With r²SCAN+U, we obtain for CuFeV2O7 [C2] an energy separation to the next valence band of the same spin of 0.06 eV.
Calculations on Dy2VO5 [P21/c] with r²SCAN+U yield a K/μ of 2.43, a longitudinal sound velocity of 5.16 km s⁻¹, a shear wave velocity of 2.66 km s⁻¹, a mean sound velocity v_m of 2.98 km s⁻¹, a characteristic Debye temperature Θ of 373 K and a κ_L,min of 1.0 W/m·K.
Calculations on MnRh2Ir [P4/mmm] with r²SCAN yield a ⟨ε_2^inter⟩ (800–2500 nm) of 83.
With HSE, we obtain for LiZr2(PO4)3 [R-3c] a calculated bandgap energy of 6.15 eV.
Calculations on YReB4 [Pbam] with r²SCAN yield an yttrium 4d density of states at the Fermi energy per eV per yttrium atom of 0.27, a rhenium 5d density of states at the Fermi energy per eV per rhenium atom of 0.89 and a boron 2p density of states at the Fermi energy per eV per boron atom of 0.083.
Calculations on Ba(SCN)2 [C2/c] with r²SCAN shifted to the HSE06 gap yield a static index of refraction (electronic only) of 1.87, an optical permittivity ε_opt of 3.51, a refractive index at 589 nm of 1.92, a long-wavelength birefringence of 0.413, an optical anisotropy Δn (589 nm) of 0.460 and an Abbe number (ν_d) of 24.
Calculations on Mg4AuIn3 [P4/mmm] with r²SCAN yield an average volume per atom of 21.5 Å3/atom.
With r²SCAN shifted to the HSE06 gap, we obtain for RaFeIO6 [P312] a static index of refraction (electronic only) of 1.84, an optical permittivity ε_opt of 3.40, a refractive index at 589 nm of 1.88, a long-wavelength birefringence of 0.070, an optical anisotropy Δn (589 nm) of 0.085 and an Abbe number (ν_d) of 30.
Calculations on CsScBr4 [C2/c] with HSE yield a calculated bandgap energy of 4.24 eV.
Calculations on FeGe [Pnma] with r²SCAN yield an average volume per atom of 13.8 Å3/atom. In the lab, FeGe (P213) shows a volume of 12.89 Å³/atom (diffraction).
Calculations on Rb3ScPa2Te6 [C2/m] with r²SCAN+rVV10 yield a N(E_F) including spin-orbit coupling of 0.61 per eV per atom.
With r²SCAN, we obtain for Sr2AuZn2 [C2/m] a N(E_F) including spin-orbit coupling of 0.56 per eV per atom.
With r²SCAN+rVV10 shifted to the HSE06 gap, we obtain for Na4DySc3Te8 [R-3m] a static index of refraction (electronic only) of 2.76, an optical permittivity ε_opt of 7.60, a refractive index at 589 nm of 3.49, a long-wavelength birefringence of 0.262, an optical anisotropy Δn (589 nm) of 0.850 and a direct absorption onset at α = 1 μm⁻¹ of 2.11 eV.
With r²SCAN, we obtain for ScHfCu2Ge2 [P3m1] a modulus of rigidity of 77.2 GPa, a modulus of elasticity of 192 GPa, a transverse contraction ratio of 0.24, a theoretical density of 8.55 g/cc, a bulk modulus (K) of 124 GPa and a universal anisotropic index of 0.15.
With r²SCAN shifted to the HSE06 gap+SOC, we obtain for Cs2CaCdBi2 [P-4m2] a real part of the refractive index at 589 nm with the electric field perpendicular to c of 3.29 and a refractive index along the c axis at 589 nm of 3.38.
With r²SCAN, we obtain for SrNi2Cu3 [P6/mmm] an unscreened plasma frequency of 4.37 eV, a Fermi velocity v_F (rms) of 5.01 ×10⁵ m/s, a ρ_0λ product of 13.7 ×10⁻¹⁶ Ω m², a lowest free-carrier plasma energy of 4.36 eV, a maximum Drude plasma frequency of 4.38 eV and a ρλ along the most favorable axis of 13.6 ×10⁻¹⁶ Ω m².
With r²SCAN, we obtain for HfZrP2 [P-6m2] a bulk modulus B_0 of 147 GPa.
Calculations on Ba4CaAl5Sn [P-6m2] with r²SCAN yield a barium 5d density of states at the Fermi energy per eV per barium atom of 0.19, a calcium 3d density of states at the Fermi energy per eV per calcium atom of 0.13, an aluminum 3p density of states at the Fermi energy per eV per aluminum atom of 0.20, a tin 5s density of states at the Fermi energy per eV per tin atom of 0.005 and a tin 5p density of states at the Fermi energy per eV per tin atom of 0.29.
With r²SCAN, we obtain for TiMo5Ga2 [P-4m2] a ⟨ε_2^inter⟩ (800–2500 nm) of 56.
Calculations on Ba6RhAgAu2 [R3] with r²SCAN yield a D(E_F) of 0.55 per eV per atom.
Calculations on Ca2AgZn3Sn4 [P-4m2] with r²SCAN yield a maximum ρλ over the transport axes of 61.4 ×10⁻¹⁶ Ω m².
With r²SCAN, we obtain for LaPdZn2Al [Imm2] a C11 of 105 GPa, a C12 of 62.8 GPa, a C13 of 87.3 GPa, a C22 of 115 GPa, a C23 of 70.2 GPa and a C33 of 108 GPa.
Calculations on Mn2Pd9Cu [P4/mmm] with r²SCAN yield a nearest-neighbour Pd–Cu distance of 2.72 Å, a minimum Pd–Pd interatomic distance of 2.72 Å and a nearest-neighbour Mn–Pd distance of 2.75 Å.
Calculations on SrNi3Ir2 [Cmcm] with r²SCAN yield a ⟨V_Bader⟩(Sr) of 18.4 Å3, a ⟨V_Bader⟩(Ni) of 13.9 Å3 and a ⟨V_Bader⟩(Ir) of 20.4 Å3.